Calculated properties

We ran DFT-HSE06 on a substitutional cobalt impurity (Co_Si) (site 1 of 3) in open-framework Si (Si24) (1 in every 60 substituted) and found that its calculated widest gap near the Fermi level is 0.546 eV, its calculated gap between filled and empty levels is 0.546 eV, its net spin moment of the cell is 1 μB and its largest spin moment on one atom is 1.761 μB. Experimentally, undoped Si (Cmcm) has a band gap of 1.29 eV (powder, optical absorption edge).
When a silver-on-palladium substitution (Ag_Pd) (6-fold site) in AlLuPd (space group P31m, No. 157) (1 in every 9 substituted) is calculated with SevenNet-0 (machine-learned potential), the substitution energy is 1.6 eV.